First-principles data

Ta3Hf2C5 (#12); PBE; formation energy -0.82 eV/atom
CsCuO2 (Cmcm), +0.75% biaxial strain in the (001) plane; TPSS (remark: doubtful); hole effective mass (harmonic mean over directions) 3.837 m₀
Co4Pt3Pd (#47), at 4 GPa; PBEsol; distance from cobalt to the furthest atom in its first coordination sphere 2.646 Å; change in cell volume -1.586 %
ordered Ge0.75Si0.25 (#156), +1.2% uniaxial strain along [11-20]; Tersoff (force field); mean atomic volume 22.1 Å^3/atom
Fe7Co (#65); r2SCAN; net spin moment 2.52 μB per atom
ordered GeS0.75Se1.25 (#5), +2% biaxial strain in the (001) plane, other dimensions held; r2SCAN; hole effective mass (harmonic mean over directions) 1.686 m₀
cubic perovskite CsCdF3, +2% biaxial strain in the (111) plane; PBEsol; calculated minimum direct energy gap 4.205 eV
Zr3Si3C4Ge2 (#156); rev-vdW-DF2; density of states within about 0.4 eV of the Fermi energy 0.317 states/eV per atom
Ag7In3 (#156); PBE (remark: doubtful: the k-mesh, or the interpolation on it, may be too coarse); a-axis length 3.053 Å; cell length c 25.14 Å; volumetric mass density 8.995 g/cm^3; mean nearest-neighbour (NN) spacing 2.963 Å; distance from indium to the closest atom in its first coordination shell 3.049 Å; distance from indium to the furthest atom in its first coordination sphere 3.755 Å
LaNi2 (P6/mmm); PBEsol; calculated band gap 0.00 eV; vs experimental value: LaNi2 (phase not stated): band gap = 0 eV (a metal, no gap)
HfZrTiN3 (#44); LDA; calculated band gap 0.00 eV
GaAl2N3 (#156), +0.75% biaxial strain in the (10-10) plane; PBEsol; mean atomic volume 10.9 Å^3/atom
ordered AuGaSe1.5Te0.25S0.25 (#38); PET-MAD-S 1.6 (machine-learned potential) (remark: without LO-TO splitting); highest-frequency Γ mode without LO–TO splitting 344 cm^-1
MoSTe (#160), -3% biaxial strain in the (0001) plane; PBE+D3(BJ) (remark: without LO-TO splitting); highest-frequency Γ mode without LO–TO splitting 425 cm^-1
Al4As3Sb (Cm), +3% biaxial strain in the (010) plane; PBEsol (remark: doubtful); low-frequency dielectric constant 13.0
wurtzite InSb (#186); MACE-MPA-0 (machine-learned potential); mean atomic volume 36.1 Å^3/atom; vs experimental value: InSb (F-43m): volume = 33.98 Å³/atom (diffraction)
Pd3Ni5Si8 (#8), -1.5% uniaxial strain along [001]; PET-OMat-S (machine-learned potential); E_strain 1.224 meV per atom; applied uniaxial stress (σ > 0 for tension) -2.008 GPa
ordered Sc0.75In0.25N (#221); WC; calculated minimum direct energy gap 0.624 eV
EuYSi4N7 (#186); PBE+U; a-axis length 6.050 Å; cell length c 9.877 Å; vs experimental value: a = 6.012, c = 9.787 Å (powder X-ray diffraction)
Sr2ZrTiO6 (Amm2), started as Amm2; MACE-MPA-0 (machine-learned potential) (remark: without LO-TO splitting); highest-frequency Γ mode without LO–TO splitting 770 cm^-1
BiInSe3, 2D sheet; HSE06@PBE; electron affinity 4.95 eV
In4Ga3AlN8 (P3m1); MACE-MPA-0 (machine-learned potential); bulk elastic modulus 126 GPa
GaBP2 (#160), -1% biaxial strain in the (0001) plane; PBE+D4; calculated minimum direct energy gap 1.310 eV
Ta2NbC3 (#189); PBEsol; formation energy -0.16 eV/atom
ordered Si0.5Ge0.5 (#156), at 4 GPa; PBEsol (remark: doubtful: the gap is so narrow that the bands may be inverted); hole effective mass (harmonic mean over directions) 0.169 m₀
PbSnI6 (#146), -0.8% uniaxial strain along [11-20]; r²SCAN+D3(BJ); electron band mass 0.87 m₀
NaAsF6 (#225); LDA; mean atomic volume 15.3 Å^3/atom
ScInO3 (#161); HSE06; calculated band gap 4.42 eV
NbWSe4 (P-3m1); PBE+D3(BJ); formation energy -0.69 eV/atom
HfW3Mo2N6 (#164), at 4 GPa; PBEsol; a-axis length 2.844 Å; cell length c 17.17 Å; volumetric mass density 13.89 g/cm^3; mean nearest-neighbour (NN) spacing 2.166 Å; distance from molybdenum to the closest atom in its first coordination shell 2.165 Å; distance from molybdenum to the furthest atom in its first coordination sphere 2.170 Å
gamma-Si3N4 (Fd-3m); AM05 (remark: doubtful: it includes the strain energy of another functional's geometry); formation energy -1.08 eV/atom; vs experimental value: formation enthalpy = -776 kJ/mol (powder, oxide melt drop solution calorimetry)
Mn3Ru3Sn2 (#99); PET-OMat-S (machine-learned potential); bulk elastic modulus 109 GPa